First-principles data

Calculations on In2Al3P2As3 (space group Cm) (+2.4% uniaxial strain along [001]) with PET-OMAD-S (machine-learned potential) yield a volume of 24.1 Å³ per atom. With PET-OMAD-S (machine-learned potential), we obtain for a two-dimensional (2D) nanosheet of WReSe4 (tungsten rhenium selenide) (+1.2% biaxial strain in its plane) an energy relative to the unstrained cell of 3.970 meV/atom and a mean in-plane stress, positive in tension of 1.646 N/m. With PBE, we obtain for In2CTe (space group R3m) (+1% biaxial strain in the (0001) plane) (remark: without LO-TO splitting) a highest zone-center phonon frequency of 477 cm⁻¹. With PET-OMat-S (machine-learned potential), we obtain for ordered Ta0.5Nb0.5C (space group P-6m2) a volume of 13.3 Å³ per atom. Calculations on In6Te7 (indium telluride) (space group P21/m) with LDA (remark: doubtful: it includes the strain energy of another functional's geometry) yield a formation energy of -0.24 eV per atom. Calculations on Ba3Y2O5F2 (space group I4/mmm) (on the lattice of Ba3In2O5F2) with PBEsol yield a hole mass (harmonic mean over directions) of 1.200 m_e. With PBEsol, we obtain for β-trisilicon tetranitride (at 9 GPa) a volume of 10.2 Å³ per atom. As measured, Si3N4 (P63/m) at ambient pressure has a volume of 10.40 Å³/atom (295 K, diffraction). With RPBE, we obtain for nickel monosilicide (space group F-43m) (at 12 GPa) a calculated band gap of 0.00 eV. When NiSi (Pnma) at ambient pressure is measured, the band gap is 0 eV (metallic, no gap). With HSE06@PBE, we obtain for Ta2O5 (space group Cmmm) (at 7.5 GPa) a calculated band gap of 4.03 eV. Measurements on Ta2O5 (phase not stated) at ambient pressure find a band gap of 3.9 eV. Calculations on ordered In0.5Ga0.5P0.5As0.5 (space group P3m1) with PBE yield a lowest optical phonon at the zone centre (negative if imaginary) of 52.77 cm⁻¹. With LDA, we obtain for the Fe-Co-Pd compound Fe2CoPd (space group P-6m2) a density of states within about 0.2 eV of the Fermi level of 1.258 states/eV per atom, a mean Fermi velocity of 2.275 10⁵ m/s, a spin polarisation near the Fermi level of -63.89 % and a largest spin moment on one atom of 2.632 μB. With r2SCAN+SOC, we obtain for Hf3SnO8 (hafnium tin oxide) (space group P-4m2) a volume of 11.2 Å³ per atom. With r²SCAN, we obtain for Cr2Mn2C (space group P4/mmm) (remark: doubtful: it includes the strain energy of another functional's geometry) a formation energy of 0.44 eV per atom. With PBE+D3, we obtain for the Au-Bi-Sn compound Au3Bi2Sn (space group C2/m) (remark: doubtful: it includes the strain energy of another functional's geometry) a formation energy of 0.05 eV per atom. With SevenNet-l3i5 (machine-learned potential), we obtain for AgCuCl2 (silver copper chloride) (space group P4/mmm) an elastic constant C44 of 8.31 GPa, a Poisson's ratio (Hill average) of 0.436, a longitudinal speed of sound in a polycrystal of 3.469 km/s, a transverse speed of sound in a polycrystal of 1.171 km/s and an elastic Debye temperature of 146.4 K. With MACE-MPA-0 (machine-learned potential), we obtain for BiRuO3 (space group R3c) (+0.8% biaxial strain in the (0001) plane) a volume of 12.8 Å³ per atom. Calculations on the Fe-Co-Pt compound FeCoPt2 (space group Cmmm) with EAM (force field) (remark: without LO-TO splitting) yield a highest zone-center phonon frequency of 241 cm⁻¹. With PBEsol, we obtain for ordered Ge0.25Si0.75 (space group P3m1) (+2.4% biaxial strain in the (0001) plane, other dimensions held) (remark: doubtful: the gap is so narrow that the bands may be inverted) a mean electron effective mass of 0.12 electron masses. Calculations on TaVS5 (tantalum vanadium sulfide) (space group Pm) with PBE yield a density of states within about 0.2 eV of the Fermi level of 0.613 states/eV per atom, a spin polarisation near the Fermi level of 32.41 % and a largest spin moment on one atom of 0.408 μB. With PBEsol, we obtain for Cd4SeTe3 (space group P-4m2) (on the lattice of Hg4SeTe3) an elastic constant C13 of 34.57 GPa, an elastic constant C33 of 50.69 GPa, an elastic constant C44 of 20.07 GPa, a Poisson's ratio (Hill average) of 0.340, a longitudinal speed of sound in a polycrystal of 3.249 km/s and a transverse speed of sound in a polycrystal of 1.600 km/s. With HSE06@PBE, we obtain for ordered Ge0.5Si0.5O2 (space group P63) (-3% biaxial strain in the (0001) plane, other dimensions held) a calculated band gap of 6.23 eV. Calculations on the Nb-Ir-Co compound Nb2IrCo5 (space group Amm2) with MACE-MPA-0 (machine-learned potential) (remark: without LO-TO splitting) yield a highest zone-center phonon frequency of 243 cm⁻¹. With PET-OMAD-S (machine-learned potential), we obtain for rock-salt TaC (space group Fm-3m) (at 2.5 GPa) a volume of 10.9 Å³ per atom. In experiments on TaC (Fm-3m) at ambient pressure, the volume is 11.04 Å³/atom (diffraction). Calculations on the Co-Cu-Al compound CoCuAl2 (space group P3m1) with EAM (force field) (remark: doubtful: it relaxed to a cell whose proportions differ from the given one's by over 8%) yield a volume of 14.0 Å³ per atom.